DFT results

Compound & Space group & Case & Functional & Remark & Result & experiment \\
\hline
InNaO & P$\bar{4}$2m, no. 111 & - & MACE-MPA-0 (machine-learned potential) & - & volume per atom 21.8 Å3/atom & - \\
Hg$_3$Se$_2$ & P$\bar{4}$2$_1$m, no. 113 & - & PET-MAD-S 1.6 (machine-learned potential) & - & volume per atom 29.5 Å3/atom & - \\
YSc2InN4 & I4/mmm & - & r2SCAN+D3(BJ) & without LO-TO splitting & highest-frequency Γ mode without LO–TO splitting 553 cm^-1 & - \\
A-La$_2$O$_3$ & - & (11$\bar{2}$0)-plane biaxial strain: -1.5% & HSE & - & calculated E$_g$^dir 5.448 eV & La2O3 (C-form, Ia-3): optical gap = 5.6 eV (film, onset of strong absorption, UV absorption edge) \\
gamma-Ge$_3$N$_4$ & - & - & HSE06@PBE & - & calculated energy band gap 3.35 eV & - \\
CoAgCu & Imm2 & - & GGA-PBEsol & - & volume per atom 12.9 Å3/atom & - \\
Sn$_2$PbSi$_5$ & Cmm2, no. 35 & (001)-plane biaxial strain: +2% & GGA-PBEsol & - & volume per atom 25.9 Å3/atom & - \\
VPt$_2$S$_3$Se$_3$ & P3m1, no. 156 & - & rev-vdW-DF2 & - & volume per atom 19.5 Å3/atom & - \\
β-Sn & I4$_1$/amd, no. 141 & - & DFT-LDA & - & mean density of states in a window of roughly ±0.2 eV centred on E$_F$ 0.454 states/eV per atom; ⟨v$_F$⟩ 13.12 10⁵ m/s & - \\
Al2Cu & P-3m1 & +1.5% biaxial strain in the (11-20) plane & PET-OMat-S (machine-learned potential) & - & volume per atom 14.9 Å3/atom & unstrained Al2Cu (I4/mcm): volume = 14.96 Å³/atom (diffraction) \\
WSe$_2$ & - & 2D slab & PBE0@PBE & - & calculated energy band gap 2.68 eV & - \\
Sn$_4$PbGe$_3$ & Pm, no. 6 & - & GFN1-xTB (tight binding) & - & volume per atom 30.4 Å3/atom & - \\
Cd3SSeTe & Imm2 & - & PET-OMat-S (machine-learned potential) & - & volume per atom 30.6 Å3/atom & - \\
Ba$_2$BiTaO$_6$ & C2/m, no. 12 & - & GGA-PBEsol & - & volume per atom 15.7 Å3/atom & - \\
MgTiO3 & Cm & - & GGA-PBEsol & - & formation enthalpy -2.91 eV per atom & MgTiO3 (R-3): formation enthalpy = -3.2619 eV/atom \\
NbW3Se8 & - & sheet & GGA-PBEsol & - & WF 5.32 eV & - \\
Cs2RbInF6 & Fm-3m & - & GGA-PBE & - & D$_{calc}$ 4.280 g cm⁻³; average distance from each atom to its closest neighbor 2.434 Å; a 9.656 Å; mean distance between the rubidium site and the 6 closest atoms 2.718 Å & - \\
ordered Si$_{0.5}$Sn$_{0.5}$ & Fm$\bar{3}$m, no. 225 & - & PW91 & - & mean density of states in a window of roughly ±0.2 eV centred on E$_F$ 0.549 states/eV per atom; ⟨v$_F$⟩ 12.82 10⁵ m/s; VRH shear modulus G 23.20 GPa; Hill Young's modulus E$_H$ 61.99 GPa; ΔE (vs. P3m1 phase) 219.9 meV atom⁻¹; Poisson's ratio (Voigt–Reuss–Hill average) 0.336 & - \\
ZnCuOS & Pmmm, no. 47 & - & MACE-MPA-0 (machine-learned potential) & - & volume per atom 14.5 Å3/atom & - \\
SnSi5C6 & Cm & -3% biaxial strain in the (001) plane, other dimensions held & SevenNet-l3i5 (machine-learned potential) & - & strain energy 34.37 meV atom⁻¹; average in-plane normal stress (+ tensile, − compressive) -17.38 GPa & - \\
Pd3NiGeSi3 & Pm & - & r²SCAN & - & mean distance between the palladium site and the 10 closest atoms 2.661 Å & - \\
Cu3Au-type MnPt$_3$ & - & - & WC & - & volume per atom 14.7 Å3/atom & volume = 14.83 Å³/atom (diffraction) \\
ordered Ge$_{0.75}$Sn$_{0.25}$ & Cm, no. 8 & - & GFN1-xTB (tight binding) & - & Debye temperature (elastic) 261.1 K & - \\
cubic LaAlO3 & Pm-3m & - & GW (G0W0 from PBE) & - & calculated energy band gap 4.76 eV & LaAlO3 (perovskite, R-3c): band gap = 5.6 eV \\
ordered Hf$_{0.75}$Zr$_{0.25}$O$_2$ & Amm2, no. 38 & +2% uniaxial strain parallel to [001] & MACE-MPA-0 (machine-learned potential) & - & volume per atom 11.6 Å3/atom & - \\
PdPtGeSi & Pmn2$_1$, no. 31 & keeping the PdNiGeSi lattice & GGA-PBE & - & average distance from each atom to its closest neighbor 2.450 Å; mean distance between the platinum site and the 10 closest atoms 2.648 Å & - \\
Rb4PtPdF12 & R-3m & -2.4% biaxial strain in the (0001) plane & GGA-PBE & - & volume per atom 18.6 Å3/atom & - \\
ReMoS$_2$Se$_2$ & Pm, no. 6 & - & PBE+D3(BJ) & - & volume per atom 18.3 Å3/atom & - \\
rock-salt TlBr & Fm-3m & -1.2% uniaxial strain along [001] & GGA-PBEsol & - & strain energy 0.832 meV atom⁻¹; tension-positive uniaxial stress -0.614 GPa & - \\
La$_2$RuAlO$_6$ & Fm$\bar{3}$m, no. 225 & - & r²SCAN & - & formation enthalpy -2.92 eV per atom & - \\
Ag$_4$In$_7$Sn & P$\bar{4}$3m, no. 215 & - & MACE-MPA-0 (machine-learned potential) & - & bulk elastic modulus 43 GPa & - \\
MoPtNi & Imm2 & - & GGA-PBEsol & - & formation enthalpy -0.27 eV per atom & - \\